Simulation summary

Ba1 S2 Sn1 (space group P2_1/c, monoclinic) was studied in an optimally tuned hybrid with spin-orbit coupling, where its computed VBM–CBM gap equals 2.74 eV. When it is measured, the band gap is 2.4 eV (monoclinic).

Gd1 O6 Sb1 Ti1 (space group P312, trigonal) was studied in r2SCAN+U, where its ΔEf equals -2.87 eV atom⁻¹.

Ge1 In2 Sr3 (space group Cmcm, orthorhombic) was studied in r2SCAN, where its cell volume per atom equals 33.7 A^3/atom.

C3 Hf4 N1 (space group C2/m, monoclinic) was studied in r2SCAN, where its room-temperature resistivity equals 11.4 μΩ cm.

YCoO3 (space group Pnma) was studied in HSE06 (remark: with a line 97% as strong at 582 cm⁻¹), where its HSE06 frequency of the most intense IR mode equals 440 cm^-1.

The (101) surface plane of Bi5 Na4 Sn2 (space group P2/m, monoclinic) was studied in r2SCAN+rVV10 (remark: perhaps lowered by a distortion), where its surface formation energy equals 0.32 J/m2.

Ga1 O6 Sm3 (space group Cmc2_1, orthorhombic) was studied in HSE06, where its cell volume per atom equals 14.2 A^3/atom. In the lab, it shows a volume of 14.28 Å³/atom (diffraction).

Within HSE06, dirhodium trisulfate (space group R-3, rhombohedral) is found to have a ΔEf of -1.19 eV atom⁻¹.

Within r2SCAN, γ-calcium orthosilicate (remark: without LO-TO splitting) is found to have a highest phonon wavenumber at q = 0 (without LO–TO splitting) of 935 cm^-1.

Within r2SCAN+rVV10, Ga1 In7 P8 (space group F-43m, cubic) is found to have a shear modulus of 36 GPa and a modulus of elasticity of 92 GPa.

Mg1 N4 Ti3 (space group R-3m, rhombohedral) was studied in r2SCAN, where its density equals 4.84 g/cm3, its energy relative to the most stable decomposition products equals 6 meV per atom, its cohesive energy of the solid equals 6.13 eV atom⁻¹ and its electronic DOS g(EF) equals 0.28 per eV per atom.

Within PBEsol, Mg3PtAl3Ge2 (space group P-62m) (wavelength: 532, thickness: 10) is found to have a lowest plasma energy Ep over electric-field directions of 3.70 eV, a principal plasma energy ratio ħω_p,mid/ħω_p,max of 0.69, a reflectivity R(λ = 532 nm) of 58 %, a −Re(ε)/Im(ε) at a wavelength of 532 nm of 0.00, a CIELAB L* of 81 and an a* value of 5.

Within Boltzmann equation in r2SCAN, Ca1 Ge1 N1 (space group P4/nmm, tetragonal) is found to have a fractional contribution of intermode tunnelling to κph at T = 300 K from the phonon Boltzmann equation in r2SCAN of 2.52 % and an average frequency-normalised phonon broadening at 300 K at the r2SCAN level of 1.7 %.

B2 C2 La1 (space group P4/mbm, tetragonal) was studied in r2SCAN, where its bulk elastic modulus equals 169 GPa.

Within r2SCAN, Cu2 Ga2 Se1 Te3 (space group C2, monoclinic) is found to have a r2SCAN-BTE phonon thermal conductivity at 300 K, maximised over all directions of 9.39 W m⁻¹ K⁻¹.

The (01-12) surface plane of B1 Pt3 Zn1 (space group R-3m, rhombohedral) was studied in r2SCAN, where its surface formation energy equals 1.42 J/m2.

AgMg2InTe4 (space group I-42m) was studied in HSE06, where its computed VBM–CBM gap equals 2.01 eV.

Within HSE06 with spin-orbit coupling, on the junction's k-mesh, o-CsCu5S3 is found to have a computed SOC-included band gap of the junction's host crystal of 1.23 eV.

CdGeO3 ilmenite (space group R-3) was studied in r2SCAN with independent particles and HSE06's gap, where absorption reaches 1 per μm (remark: by direct transitions alone, 0.30 eV above the indirect gap), where its absorption onset (α = 1 μm⁻¹) equals 3.68 eV.

Within rev-vdW-DF2, ThOs2Ge2 (space group I4/mmm) is found to have a cell volume per atom of 18.4 A^3/atom.

Within Meep, on r2SCAN, Ge1 Ru7 (space group Cmmm, orthorhombic) is found to have a wire-grid extinction ratio (ER) at λ = 248 nm of 26.7 dB and a wire-grid transmittance T at λ = 248 nm of 59 %.

GaSbO4 (space group P21/c) was studied in r2SCAN, where its density equals 6.54 g/cm3, its energy relative to the most stable decomposition products equals -100 meV per atom and its cohesive energy of the solid equals 4.59 eV atom⁻¹. Experiment gives GaSbO4 (tetragonal, P42/mnm) a density of 6.57 g/cm³ (powder, from lattice parameters, X-ray density).

Ga1 Mg2 O6 Sb1 (space group R3, rhombohedral) (temperature: 300, grain: 20) was studied in r2SCAN, where its r2SCAN-BTE phonon thermal conductivity at 300 K, maximised over all directions equals 11.29 W m⁻¹ K⁻¹, its κL (avg., isotopically pure, 300 K, r2SCAN-BTE) equals 11.06 W m⁻¹ K⁻¹, its relative weight of four-phonon processes in the scattering of heat-conducting phonons at 300 K (r2SCAN Boltzmann transport) equals 3.5 %, its mean free path above which phonons carry half of the heat at 300 K (Boltzmann transport, r²SCAN) equals 65.5 nm, its lattice thermal conductivity along the a axis at 300 K from the Boltzmann transport equation with r2SCAN equals 11.29 W m⁻¹ K⁻¹ and its lattice thermal cond. κ_latt ∥ b (T = 300 K, r2SCAN, Boltzmann eq.) equals 11.29 W m⁻¹ K⁻¹.

Within r2SCAN, manganese bismuth selenide (space group C2/m, monoclinic) is found to have a shear modulus of 12 GPa and a modulus of elasticity of 31 GPa.